When orthorhombic Mo2Pd2GeSi [Pmc2_1] is calculated with HSE06 hybrid DFT, the volume per atom is 14.5 A^3/atom.
We ran SevenNet-0 (machine-learned potential) on monoclinic Si3GeC6 [Cm] and found that its volume per atom is 9.7 A^3/atom.
We ran r2SCAN+rVV10+SOC on SrPdSn3 [I4mm] and found that its volume per atom is 25.9 A^3/atom. In experiments on it, the volume is 25.77 Å³/atom (diffraction).
When trigonal Nb2WSi3C6 [P3m1] is calculated with DFT (PBEsol), the volume per atom is 11.9 A^3/atom.